Calculated properties

| crystal | space group | case | theory | remark | calculated bandgap energy [eV] | experimental value |
|---|---|---|---|---|---|---|
| PbGeSi4 | P3m1 | - | RPBE | - | 0.0 | - |
| HgGa2S4 | P-42m, no. 111 | - | HSEsol | - | 2.1 | HgGa2S4 (defect chalcopyrite, I-4): band gap = 2.84 eV (298 K) |
| AuPdGa2 | Fm-3m, no. 225 | - | MS2 | - | 0.0 | - |
| SnSiGe2 | P3m1, no. 156 | -3% axial strain in the [11-20] direction | LDA+SOC | - | 0.0 | - |
| tetragonal LaOF | P4/nmm | - | HSE06@PBE | - | 6.8 | - |
| Hf2ZrSSe5 | P3m1, no. 156 | - | GW (G0W0@PBE) | - | 1.0 | - |
| NbP | I41md | +3% uniaxial strain along [001] | optB88-vdW | - | 0.0 | unstrained NbP (I41md): band gap = 0 eV (a metal, no gap) |
| TiMoN2 | P-6m2 | +2.4% uniaxial strain along [1-100], other dimensions held | GGA-PBE | - | 0.0 | - |
| otavite (CdCO3) | R-3c | - | HSEsol | - | 4.4 | - |
| AgInS2 | Fdd2, no. 43 | - | GGA-PBE | doubtful: it relaxed to a cell whose proportions differ from the given one's by over 8% | 0.3 | AgInS2 (phase not stated): band gap = 1.9 eV |
| RuO2 | P42/mnm, no. 136 | at 4.5 gigapascals | GGA-PBE | - | 0.0 | RuO2 (rutile, P42/mnm) at ambient pressure: band gap = 0 eV (metallic, no gap) |
| BiSbTe3 | - | sheet | r²SCAN | - | 1.0 | - |